First-principles data

NbO2F in Pma2; r²SCAN (remark: without LO-TO splitting); highest phonon wavenumber at q = 0 (without LO–TO splitting): 941 1/cm
bismuth phosphate in I4₁/amd, no. 141; r²SCAN (remark: without LO-TO splitting); highest phonon wavenumber at q = 0 (without LO–TO splitting): 1018 1/cm [experiment: BiPO4 (P21/c): highest zone-centre phonon 1076 cm⁻¹ (FTIR of powder)]
thorium silver arsenide (ThAg₂As₂) in R-3m, no. 166; HSE (remark: without LO-TO splitting); highest phonon wavenumber at q = 0 (without LO–TO splitting): 180 1/cm
thallium hexafluorosilicate in Fm-3m, no. 225; r²SCAN (remark: without LO-TO splitting); highest phonon wavenumber at q = 0 (without LO–TO splitting): 713 1/cm [experiment: highest zone-centre phonon 690 cm⁻¹ (powder, ATR infrared spectroscopy)]
sodium bromite in C2/c, no. 15; r²SCAN (remark: without LO-TO splitting); highest phonon wavenumber at q = 0 (without LO–TO splitting): 709 1/cm
NaAs₄O₆Br in P-31m, no. 162; r2SCAN+rVV10 (remark: without LO-TO splitting); highest phonon wavenumber at q = 0 (without LO–TO splitting): 781 1/cm
IrSbTe in P213; r2SCAN+rVV10 (remark: without LO-TO splitting); highest phonon wavenumber at q = 0 (without LO–TO splitting): 210 1/cm
TiOF2 in P3121; r²SCAN (remark: without LO-TO splitting); highest phonon wavenumber at q = 0 (without LO–TO splitting): 933 1/cm
scandium palladium phosphide (ScPdP) in F-43m, no. 216; r2SCAN+rVV10 (remark: without LO-TO splitting); highest phonon wavenumber at q = 0 (without LO–TO splitting): 265 1/cm
MgBr₂O₄ in P2₁/c, no. 14; r²SCAN (remark: without LO-TO splitting); highest phonon wavenumber at q = 0 (without LO–TO splitting): 779 1/cm
SbAsO₄ in Pnma, no. 62; r²SCAN (remark: without LO-TO splitting); highest phonon wavenumber at q = 0 (without LO–TO splitting): 889 1/cm
PbFCl-type barium fluoroiodide; r²SCAN (remark: without LO-TO splitting); highest phonon wavenumber at q = 0 (without LO–TO splitting): 248 1/cm